Ag4CaAs2 [R-3m, No. 166]
functional: PBEsol
volume: 19.0 Å³/atom

LiAgGa2Te4 [I-42m, No. 121]
functional: r2SCAN
lowest optical phonon at the zone centre (negative if imaginary): 43.22 cm⁻¹

KLi2F3 [Immm, No. 71]
functional: DD-RSH-CAM
calculated smallest direct gap: 13.88 eV

HP-bismuth oxide, +0.8% biaxial strain in the (0001) plane
functional: HSE06
volume: 16.6 Å³/atom
experiment: unstrained Bi2O3 (P-421c): volume = 16.91 Å³/atom (diffraction)

BaSc2S2Se2 [Cccm, No. 66]
functional: PBEsol
static dielectric constant: 10.3

Mg3ZrTi2Pd6 [Immm, No. 71]
functional: PET-OMAD-S (machine-learned potential)
volume: 15.9 Å³/atom

GaAlSeS [P3m1, No. 156], -1% biaxial strain in the (0001) plane
functional: r²SCAN+D3(BJ)
volume: 22.8 Å³/atom

Pb2Sn2S3Te [Cm, No. 8]
functional: PBEsol
volume: 26.5 Å³/atom

BaPbTe2 [R-3m, No. 166]
functional: r2SCAN
volume: 39.4 Å³/atom

antiperovskite Gd3AlC, -1.2% biaxial strain in the (001) plane
functional: optB88-vdW+U+SOC
magnetic moment: 4.23 μB/atom

CaMn2As2 [P-3m1, No. 164], +3% biaxial strain in the (0001) plane
functional: HISS
remark: not the ground state
largest spin moment on one atom: 4.678 μB
energy relative to the unstrained cell: 16.78 meV/atom
mean in-plane stress, positive in tension: 3.686 GPa

dizirconium carbide [P-3m1, No. 164], on the lattice of Ta2C
functional: r²SCAN-L
density of states within about 0.2 eV of the Fermi level: 0.694 states/eV per atom
mean Fermi velocity: 3.259 10⁵ m/s

HfW2TiO8 [Imm2, No. 44]
functional: LAK
remark: doubtful: it includes the strain energy of another functional's geometry
formation energy: -2.76 eV/atom

Zr2Co2Ag [C2/m, No. 12]
functional: SOGGA
magnetic moment: 0.00 μB/atom

BaSrAlTaO6 [F-43m, No. 216]
functional: r2SCAN
calculated band gap: 4.09 eV

PdP2O6 [Pmna, No. 53]
functional: HSE06
volume: 14.2 Å³/atom
experiment: volume = 13.41 Å³/atom (diffraction)

AgLaCuGa2 [I-4m2, No. 119], on the lattice of MgLaCuGa2
functional: SOGGA11
calculated band gap: 0.00 eV

Si4CGe3 [P-4m2, No. 115]
functional: r²SCAN-L
formation energy: 0.25 eV/atom

LiTiPtTl [F-43m, No. 216]
functional: HSE06
remark: doubtful: it includes the strain energy of another functional's geometry
formation energy: -0.55 eV/atom

Ca2Ti2SnSiO10 [C2]
functional: rigid-ion Morse (force field)
volume: 12.7 Å³/atom

NiCu4 [I4/m, No. 87]
functional: PBEsol
volume: 11.1 Å³/atom

TaAlCu4 [F-43m, No. 216]
functional: r2SCAN
density of states within about 0.2 eV of the Fermi level: 0.849 states/eV per atom

InAl2P2Sb [Cm], +2.4% uniaxial strain along [100]
functional: PET-OMat-S (machine-learned potential)
volume: 25.7 Å³/atom

Nb5Mo [Cmmm, No. 65]
functional: HSE06
lowest optical phonon at the zone centre (negative if imaginary): 117.2 cm⁻¹